DFT results

* RaSrB2O5 (P4/nbm): r2SCAN mean atomic volume 13.1 Å³ per atom
* hexagonal BaFe₂O₄ (barium monoferrite) (P6₃22, hexagonal): r2SCAN maximum local moment m_max 3.44 μB, saturation magnetization 0.00 T, energy of the lowest non-ferromagnetic order relative to the ferromagnetic state -498 meV per magnetic atom; vs observed: BaFe2O4 (gamma, stuffed tridymite, orthorhombic Cmc2_1, Cmc21): ordered moment 3.74 μB (for Fe, 300 K, neutron powder diffraction)
* tetragonal ZnAc₂HfO₆ (I4/m, tetragonal): r2SCAN mass density 9.60 g/cc, E_coh 6.51 eV per atom
* AlOF (P4/mmm): r2SCAN magnetic moment per atom 0.00 μB per atom